At the rev-vdW-DF2 level, Rb2Pd3Se4 (space group Fmmm) (remark: without LO-TO splitting) shows a highest Γ-point phonon frequency of 249 cm-1. At the r2SCAN meta-GGA level, Sr2HfS4 (space group Pbam) shows a volume of 25 Å³ per atom. According to PET-MAD-S 1.6 (machine-learned potential), Y5LuN6 (space group C2/m) has a bulk modulus B0 of 149 GPa. According to HSE06 hybrid DFT, InAl4As2Sb3 (space group Cm) has a calculated lowest direct bandgap of 1.563 eV. According to BLYP, TiRhCuAl (space group F-43m) has a formation enthalpy of -0.7 eV atom⁻¹. At the AM05 level, Ti4NbVSi4 (space group P4/m) shows a volume of 15 Å³ per atom. According to rev-vdW-DF2, Cs3RbLi2P2 (space group Pm) (+3% axial strain along [100] at fixed cross-section) has an E_strained − E_unstrained of 2.053 meV per atom and a uniaxial stress (tension positive) of 0.603 GPa. According to r2SCAN meta-GGA, Ca3PBrI2 (space group Pm) has a volume of 39 Å³ per atom. At the r2SCAN+D3(BJ) level, Rb2ZrF4Cl2 (space group C2/m) shows an electron effective mass m* of 5.13 m0. According to DFT (PBEsol), Ga4AlAs2Sb3 (space group Imm2) has a bulk modulus B0 of 58 GPa. As measured, unstrained LuNi2B2C (I4/mmm) has a plasma energy of 4 eV (quoted from Bommeli et al. 1997) and a plasma energy of 3.3 eV (in the basal plane, infrared reflectance). At the r2SCAN meta-GGA level, LuNi2B2C (space group I4/mmm) (+1% uniaxial deformation along [001]) shows a density of electronic states g(E) within roughly 0.2 eV on either side of the Fermi level of 0.493 states/eV per atom, a directionally averaged bare plasma frequency of 4.800 eV, a Drude plasma frequency for light polarized in the basal plane of 4.817 eV, an intraband plasma energy for polarisation parallel to the c axis of 4.764 eV, a (ρλ)_avg over directions of 9.576 10⁻¹⁶ Ω m² and a product of resistivity and electron mean free path in the ab plane of 9.698 10⁻¹⁶ Ω m². At the HSEsol level, CuBC4N4 (space group P-43m) (-3% uniaxial strain along [001]) shows a calculated lowest direct bandgap of 4.981 eV, an E_strained − E_unstrained of 0.634 meV per atom and a uniaxial stress (tension positive) of -0.418 GPa.